Computed values

crystal; space group; system; expt.; theory; result
ferroelectric strontium bismuth tantalum oxide; -; -; -; r2SCAN; "gap slope with pressure 0.4 meV/GPa; calculated gap slope with log volume -0.03 eV; hydrostatic bulk modulus 83.2 GPa"
In4ICl3; Cmmm; -; -; r2SCAN+rVV10 shifted to the HSE06 gap; "refractive index at long wavelengths 2.46; electronic permittivity 6.06; refractive index at 589 nm 2.79; birefringence at long wavelengths 0.019; birefringence at 589 nm 0.032; onset of direct absorption at 1 per μm 1.70 eV"
tetragonal KNaLaBiO5; P4/nmm; -; -; r2SCAN; distance to the next valence band 0.00 eV
Ra2YCr3O8; P4/mmm; -; -; r2SCAN+U; "absorption of a small sphere in water (400 to 700 nm) 5.9 μm²/μm³; absorption of a small sphere in water (700 to 1350 nm) 2.0 μm²/μm³"
trigonal Sr3Ga2ZrO8; P-3m1; -; -; r2SCAN; "hole mass (in the ab plane) 5.0 m_e; hole mass (along c) 18 m_e"
orthorhombic Ti6Zn5In; Immm; -; -; r2SCAN; "shear modulus 64.0 GPa; Young's modulus 161 GPa; Poisson ratio 0.26; density 6.29 g/cm³; hydrostatic bulk modulus 112 GPa; universal anisotropy index 1.2"
tetragonal ThPd6Pb; P4/mmm; -; -; r2SCAN; "states at the Fermi level per eV per atom of its element (Th 6d) 0.15; states at the Fermi level per eV per atom of its element (Th 5f) 0.055; states at the Fermi level per eV per atom of its element (Pd 4d) 0.088; states at the Fermi level per eV per atom of its element (Pb 6s) 0.036; states at the Fermi level per eV per atom of its element (Pb 6p) 0.42"
orthorhombic Zr2CuAu; Pmma; -; -; r2SCAN; "interband ε2 (0.5 eV) 14; interband ε2 (0.75 eV) 12; interband ε2 (1 eV) 22; interband ε2 (1.25 eV) 26; interband ε2 (1.5 eV) 24; interband ε2 (2 eV) 24"
orthorhombic SrSiN2; Pna21; -; SrSiN2 (P21/c): volume 13.71 Å³/atom (150 K, diffraction); r2SCAN; volume 13.6 Å³/atom
monoclinic RbK3Cd2Pb2; Pm; -; -; r2SCAN; "electrons per atom (filled shells, Rb 4p) 6.0; band centre from the valence band top (filled shells, Rb 4p) -12.60 eV; electrons per atom (filled shells, K 3p) 6.0; band centre from the valence band top (filled shells, K 3p) -15.47 eV; electrons per atom (filled shells, Cd 4d) 10; band centre from the valence band top (filled shells, Cd 4d) -8.98 eV"
Rb2CmBr6; P-3m1; -; -; HSE06; calculated band gap 0.00 eV
hexagonal LaPd2Sn; P63/mmc; -; -; r2SCAN; "interband ε2 (3 eV) 11; interband ε2 (5 eV) 8.0"
Sc4PtAgAu2; R-3m; -; -; r2SCAN; "width of hyperbolic range 0.00 eV; mean interband ε2 from 800 to 2500 nm 27"
orthorhombic SrIrCu3; Cmcm; 193Ir Mössbauer spectroscopy; -; r2SCAN; isomer shift against Ir metal (Ir) 1.33 mm/s
tetragonal Ba2Ag7In; P-4m2; -; -; r2SCAN; "width of hyperbolic range 0.00 eV; mean interband ε2 from 800 to 2500 nm 37"
tetragonal Co6GeSi; P4/mmm; -; -; r2SCAN; "plasma frequency 5.92 eV; rms Fermi velocity 5.70 ×10⁵ m/s; resistivity times mean free path 10.8 ×10⁻¹⁶ Ω m²; lowest plasma frequency 5.74 eV; highest plasma frequency 6.00 eV; resistivity times mean free path along best axis 10.3 ×10⁻¹⁶ Ω m²"